formula; symmetry; observed; method; average volume per atom [Å³ per atom]
HfSnPtS2Se4; Cm; -; r2SCAN+D3(BJ); 23.4
Ti₂V₂Ir; I4/mmm, #139; -; SevenNet-l3i5 (machine-learned potential); 14.7
MgRuRhSi; F4̄3m, #216; -; SevenNet-l3i5 (machine-learned potential); 13.5
Y8ZnAl2; C2/m; -; r2SCAN; 27.9
Sr₂AgBi; Fm3̄m, #225; -; r2SCAN+D4; 32.0
LaYO₃; R3̄, #148; -; PBEsol; 15.7
CuInS₂; Pnma, #62; CuInS2 (I-42d): volume 21.04 Å³/atom (diffraction); HSE06; 19.6
Hf₃Zr₃Ga₂O₂; Cm, #8; -; r2SCAN; 16.6
NbFeP; Pnma, #62; -; PBEsol; 12.4
Lu₈O₈H₅F₃; R3m, #160; -; HSE06; 12.2
Cs₂ThI₂Br₄; I4/mmm, #139; -; PBEsol; 41.4
Ca₃Y₃AsP₂S₃; Cm, #8; -; HSE06; 23.6
La₂OsRhSi₄; Pm, #6; -; MACE-MPA-0 (machine-learned potential); 19.1
Cd₃Y₃PtCu₂; P6̄2m, #189; -; PET-OMat-S (machine-learned potential); 21.7
Pb₂Sn₄CdHgTe₈; Fmmm, #69; -; SevenNet-0 (machine-learned potential); 32.6
LaYO₂; R3̄m, #166; -; r2SCAN; 20.9